Simulation summary

rVV10 gives Mg2PbSc (P4/mmm) a volume per atom of 23.0 Å³/atom.

PBEsol predicts that GaMg (R-3m) has a volume per atom of 19.0 Å³/atom. In the lab, GaMg (I41/a) shows a volume of 19.16 Å³/atom (diffraction).

PET-OMat-S (machine-learned potential) gives Cu2HfTi3 (P4/mmm) a volume per atom of 16.3 Å³/atom.

PBEsol gives LaO3Y (C2/m) a volume per atom of 14.7 Å³/atom.

HSE12 gives CoGe2 (I4/mcm) a volume per atom of 13.3 Å³/atom.

HSE06 predicts that Bi4La4Pd3Pt (P-43m) has a volume per atom of 27.5 Å³/atom.

SevenNet-0+D3(BJ) (machine-learned potential) gives Ag4Au2TaNbS8 (P-4m2) a volume per atom of 25.9 Å³/atom.

rev-vdW-DF2 predicts that cristobalite-type GeO2 (P41212) has a volume per atom of 14.6 Å³/atom. Experiment gives GeO2 (P42/mnm) a volume of 9.20 Å³/atom (diffraction).

r2SCAN gives Cr7Ge (Pm-3) (+1% biaxial strain in the (001) plane) a volume per atom of 11.8 Å³/atom.

LDA gives scheelite-type O4VY a volume per atom of 11.2 Å³/atom. As measured, O4VY (I41/amd) has a volume of 13.28 Å³/atom (diffraction).

GFN1-xTB (tight binding) predicts that Ga2AlPAs2 (P3m1) has a volume per atom of 22.8 Å³/atom.

r2SCAN predicts that AsGa6P2Sb3 (P3m1) has a volume per atom of 24.9 Å³/atom.